Calculated properties

## orthorhombic CoCuGe2 (No. 31)
DFT (r2SCAN) results
formation energy: 0.05 eV/atom

## Mg (Im-3m)
PET-OMAD-S (machine-learned potential) results
volume: 22.4 Å³/atom
experiment: Mg (P63/mmc): volume = 23.24 Å³/atom (diffraction)

## trigonal Ge4SiC (No. 156), neutral Si antisite on the Ge site (SiGe) (site 3 of 4), cell size N_atoms = 24
GFN1-xTB (tight binding) results
density of states within about 0.4 eV of the Fermi level: 0.154 states/eV per atom

## orthorhombic WVO4 (No. 65), (0 1 0) facet, 3.4 Å slab
DFT (PBE) results
net magnetic moment: 0.42 μB/atom

## tetragonal ZrTa2 (No. 139), (1 0 0) facet, 8.4 Å slab
DFT (PBEsol) results
surface energy: 2.28 J/m2

## layered hexagonal aluminum nitride, (10-10) facet, 8.6 Å slab
PBEsol+D3(BJ) results
ionization energy: 4.82 eV
experiment: AlN (P63mc): ionisation energy = 9.5 eV (air-exposed epitaxial film, unchanged after sputter and anneal, synchrotron ARUPS)

## HfGeO4 (I41/a), Nb substituting for Hf, 1 in 4
DFT (LDA) results
net spin moment of the cell: 1 μB
largest spin moment on one atom: 0.498 μB

## monoclinic Ba2LaTaO6 (No. 12), (0 1 0) facet, 6.1 Å slab
DFT (PBE) results
surface energy: 0.99 J/m2

## hexagonal Ni6Cd2HgPb3 (No. 187)
PET-OMat-S (machine-learned potential) results
elastic constant C44: 30.83 GPa
highest zone-centre vibration of the computed cell: 221.3 cm⁻¹
energy of mixing from Ni2CdPb and Ni2HgPb in the P-6m2 structure: 0.390 meV/atom

## tetragonal Cu3Al (No. 123), neutral Cu antisite on the Al site (CuAl), cell size N_atoms = 32
DFT (PBEsol) results
mean outward shift of the defect site's first shell of neighbours: -0.014 Å
largest shift of a host atom: 0.017 Å

## monoclinic Na2ZnGeO4 (No. 12), (0 1 0) facet, 6.1 Å slab
HSE06@PBE results
calculated smallest direct gap: 4.166 eV

## beta-Ge3N4 (P63/m)
DFT (PBEsol) results
calculated smallest direct gap: 1.707 eV

## tetragonal CaFe2PAs (No. 107), (1 0 0) facet, 5.7 Å slab
DFT (PBE) results
remark: doubtful: it includes the strain energy of another functional's geometry
surface energy: 1.75 J/m2

## rhombohedral MnCoS2 (No. 166), (11-20) facet, 5.3 Å slab
DFT (PBE) results
work function: 4.32 eV

## monoclinic ordered Sn0.5Ge0.5S (No. 8)
PET-OMAD-S (machine-learned potential) results
formation energy: -0.36 eV/atom

## Cs6O2ICl (P-6m2)
MACE-MPA-0 (machine-learned potential) results
volume: 41.1 Å³/atom

## orthorhombic Sr3P4 (No. 43), (0 1 0) facet, 4.3 Å slab
HSE06@PBE results
calculated band gap: 2.03 eV

## tetragonal YSi2TaO8 (No. 119), neutral Si monovacancy (VSi) (site 1 of 2), cell size N_atoms = 36
RPBE results
calculated widest gap near the Fermi level: 2.099 eV
calculated gap between filled and empty levels: 2.099 eV

## WMoS3Se (P3m1), neutral Mo vacancy, 24-atom cell
PBE+D3(BJ) results
remark: doubtful: the moment doesn't fit the electron count, so bands are partly filled on this k-mesh
net spin moment of the cell: 1.812 μB
largest spin moment on one atom: 0.242 μB

## orthorhombic CaGa (No. 63), (1 0 0) facet, 7.9 Å slab
vdW-DF-cx results
remark: doubtful: it includes the strain energy of another functional's geometry
surface energy: 0.99 J/m2

## tetragonal germanium disulfide (No. 122), (1 1 0) facet, 9.8 Å slab
DFT (r2SCAN) results
electron affinity: 4.59 eV

## trigonal SiGe11 (No. 156), Ga substituting for Si (GaSi), 1 out of 4
r2SCAN+rVV10 results
remark: doubtful: it includes the strain energy of another functional's geometry
substitution energy: -0.15 eV

## FeB-type titanium monosilicide (No. 62), (0 1 0) facet, 3.6 Å slab
DFT (PBE) results
density of states within about 0.2 eV of the Fermi level: 0.823 states/eV per atom

## fcc ruthenium
DFT (r2SCAN) results
density of states within about 0.4 eV of the Fermi level: 1.082 states/eV per atom